Crystal	Space group	Case	Functional	Remark	Result	expt.
Sc3AlB2N6	Cm	on the lattice of Ga3AlB2N6	LDA	doubtful	direction-averaged hole mass mh (harmonic mean) 2.173 m₀	-
CoFe	P-3m1	-1% biaxial strain in the (10-10) plane	PBEsol	doubtful	electronic density of states near the Fermi level (within about 0.4 eV) 1.333 states/eV per atom; maximum local spin moment 1.375 Bohr magnetons; ΔE vs. the undeformed cell 3.382 meV per atom; mean in-plane stress σ∥ (positive = tensile) -4.884 GPa	unstrained CoFe (Pm-3m): ordered moment 2.9 μB (for Fe, ordered alloy, neutron diffraction and magnetometer)
BaVI6O18	P1	-	PBE+U	-	magnetic moment 0.04 Bohr magnetons per atom	-
Ba2ScTaO6	Pmm2	-	LAK	-	effective mass of electrons 0.52 m₀	-
Zn2CdSe3	Cmc21	on the lattice of Zn2CdS3	r2SCAN	-	effective mass of electrons 0.14 m₀	-
Ge2SeTe	Cm	+2% biaxial strain in the (010) plane	PBEsol	doubtful: the gap is so narrow that the bands may be inverted	effective mass of electrons 0.22 m₀	-
rock-salt ZrN	Fm-3m	-	r2SCAN	-	elastic stiffness c44 124.1 GPa; ν_VRH 0.253; speed of sound (longitudinal, polycrystalline) 8.079 km s⁻¹; polycrystalline shear wave velocity 4.649 km s⁻¹; Debye temperature from elastic constants 670.1 K	C44 138 GPa (rock salt), Poisson's ratio 0.22 (sound velocity), Debye temperature 515 K (B1, calorimetric, computed per mole of metal atoms only, low-temperature specific heat)
CoAgAl	P3m1	-	SevenNet-0 (machine-learned potential)	-	volume per atom 14.1 Å3/atom	-
GaSe	-	isolated sheet, +1.6% biaxial strain in its plane	LAK	-	ionisation energy 5.99 eV	-
InGaSe2	-	isolated sheet	HSE06@PBE	-	theoretical bandgap 2.44 eV	-
Cd4SSe2Te	P3m1	-	PBEsol	-	volume per atom 28.7 Å3/atom	-
SrCoO3	Pm-3m	on the lattice of CaCoO3	PBEsol	-	electronic density of states near the Fermi level (within about 0.2 eV) 0.644 states/eV per atom; near-EF spin polarization -75.57 %; maximum local spin moment 1.746 Bohr magnetons	SrCoO3 (cubic perovskite, Pm-3m): ordered moment 2.5 μB (single crystal, for Co, high-pressure synthesis)
Ta2W3VC6	Cm	-1% biaxial strain in the (010) plane	r2SCAN	-	volume per atom 10.5 Å3/atom	-
rock-salt MgSe	-	-	PET-OMat-S (machine-learned potential)	-	ΔE relative to the ZB phase 17.80 meV per atom	-
Si3Ge2Sn	P3m1	+2.25% uniaxial strain along [1-100], other dimensions held	PET-MAD-S 1.6 (machine-learned potential)	-	ΔE vs. the undeformed cell 4.341 meV per atom; uniaxial tensile stress (negative in compression) 2.677 GPa	-
MnFe2Ni9	P4/mmm	+2.25% biaxial strain in the (001) plane	PBEsol	-	unit cell dimension a 3.575 angstrom; c lattice constant 10.22 angstrom; calculated density 8.835 g/cm3; average nearest-neighbor distance 2.457 angstrom; shortest Mn nearest-neighbour distance 2.494 angstrom; longest center-to-vertex distance in the Mn coordination polyhedron 2.528 angstrom	-